Relaxed structures from a DFT study of In2O3 (Ia-3) with Sb on 1.56% of the In sites (4.8×10²⁰ cm⁻³); periodic array of neutral dopants, site beside 6 O, at the undoped r2SCAN lattice

They can include metastable forms, forms that only their symmetry keeps from distorting, and reference structures, such as a clean host or a free molecule. Many lattices were held, and may come from another functional.

A doped cell (63 In, 96 O and 1 Sb atoms), relaxed in r2SCAN on the undoped crystal's lattice:
160
Lattice="0 10.1568 10.1568 10.1568 0 10.1568 10.1568 10.1568 0" pbc="T T T"
Sb 0 0 0
In 5.078 5.078 0
O 8.817 8.881 0.851
O 6.053 6.511 1.334
O 3.741 4.116 1.436
In 7.275 5.086 2.538
In 7.945 10.154 2.565
In 5.068 7.612 2.881
In 10.186 12.706 2.9
O 4.116 1.436 3.741
O 6.052 3.659 3.737
O 3.737 6.052 3.659
O 9.177 8.737 3.691
O 6.413 9.18 3.652
O 11.503 11.118 3.653
O 1.436 3.741 4.116
O 6.499 6.42 4.105
O 8.742 11.504 4.064
In 5.078 0 5.078
In 7.612 2.881 5.068
In 0 5.078 5.078
In 5.077 5.077 5.077
In 10.157 5.078 5.078
In 2.538 7.275 5.086
In 7.608 7.952 5.081
In 5.078 10.157 5.078
In 10.162 10.154 5.077
In 12.703 12.355 5.091
O 8.733 6.42 6.044
O 11.577 8.812 6.047
O 6.513 11.494 6.038
O 6.511 1.334 6.053
O 3.659 3.737 6.052
O 9.18 3.652 6.413
O 4.105 6.499 6.42
O 6.044 8.733 6.42
O 11.126 11.578 6.416
O 9.189 13.804 6.413
O 6.42 4.105 6.499
O 11.494 6.038 6.513
O 1.334 6.053 6.511
O 8.813 9.185 6.48
O 13.9 11.124 6.509
In 5.086 2.538 7.275
In 10.157 7.613 7.277
In 2.881 5.068 7.612
In 7.952 5.081 7.608
In 17.413 10.127 7.608
In 7.277 10.157 7.613
In 12.353 10.155 7.62
In 7.959 15.223 7.61
In 10.154 2.565 7.945
In 5.081 7.608 7.952
In 15.223 7.61 7.959
In 10.159 12.693 7.96
O 11.504 4.064 8.742
O 6.42 6.044 8.733
O 3.691 9.177 8.737
O 13.898 9.187 8.735
O 8.816 11.123 8.73
O 11.502 14.266 8.737
O 8.881 0.851 8.817
O 9.185 6.48 8.813
O 11.123 8.73 8.816
O 6.047 11.577 8.812
O 16.25 11.571 8.809
O 14.276 13.801 8.82
O 9.196 16.66 8.81
O 0.851 8.817 8.881
O 8.737 3.691 9.177
O 3.652 6.413 9.18
O 13.804 6.413 9.189
O 6.48 8.813 9.185
O 16.66 8.81 9.196
O 11.584 11.497 9.19
O 8.735 13.898 9.187
In 7.608 17.413 10.127
In 12.706 2.9 10.186
In 5.078 5.078 10.157
In 10.154 5.077 10.162
In 7.613 7.277 10.157
In 2.565 7.945 10.154
In 12.693 7.96 10.159
In 5.077 10.162 10.154
In 10.157 10.157 10.157
In 15.236 10.152 10.16
In 7.62 12.353 10.155
In 17.749 12.368 10.16
In 12.7 13.037 10.157
In 10.16 15.236 10.152
O 11.578 6.416 11.126
O 8.73 8.816 11.123
O 3.653 11.503 11.118
O 13.833 11.501 11.128
O 6.509 13.9 11.124
O 16.662 13.901 11.133
O 11.577 16.623 11.136
O 19.463 11.496 11.433
O 11.118 3.653 11.503
O 6.038 6.513 11.494
O 4.064 8.742 11.504
O 14.266 8.737 11.502
O 9.19 11.584 11.497
O 11.128 13.833 11.501
O 11.433 19.463 11.496
O 8.812 6.047 11.577
O 11.497 9.19 11.584
O 6.416 11.126 11.578
O 16.623 11.136 11.577
O 13.893 14.269 11.581
O 8.809 16.25 11.571
In 10.155 7.62 12.353
In 5.091 12.703 12.355
In 15.233 12.705 12.362
In 10.16 17.749 12.368
In 12.355 5.091 12.703
In 2.9 10.186 12.706
In 7.96 10.159 12.693
In 13.037 10.157 12.7
In 12.362 15.233 12.705
In 17.432 15.245 12.701
In 10.157 12.7 13.037
In 15.228 17.776 13.038
O 6.413 9.189 13.804
O 11.501 11.128 13.833
O 8.82 14.276 13.801
O 18.98 14.261 13.802
O 13.894 16.208 13.815
O 11.124 6.509 13.9
O 9.187 8.735 13.898
O 14.269 11.581 13.893
O 16.208 13.815 13.894
O 11.133 16.662 13.901
O 13.801 8.82 14.276
O 8.737 11.502 14.266
O 11.581 13.893 14.269
O 16.654 16.577 14.261
O 13.802 18.98 14.261
In 7.61 7.959 15.223
In 10.152 10.16 15.236
In 12.705 12.362 15.233
In 17.776 13.038 15.228
In 15.237 15.237 15.237
In 12.701 17.432 15.245
O 11.571 8.809 16.25
O 13.815 13.894 16.208
O 18.877 16.573 16.198
O 11.136 11.577 16.623
O 14.261 16.654 16.577
O 16.198 18.877 16.573
O 8.81 9.196 16.66
O 13.901 11.133 16.662
O 16.577 14.261 16.654
In 10.127 7.608 17.413
In 15.245 12.701 17.432
In 12.368 10.16 17.749
In 13.038 15.228 17.776
O 16.573 16.198 18.877
O 14.261 13.802 18.98
O 11.496 11.433 19.463
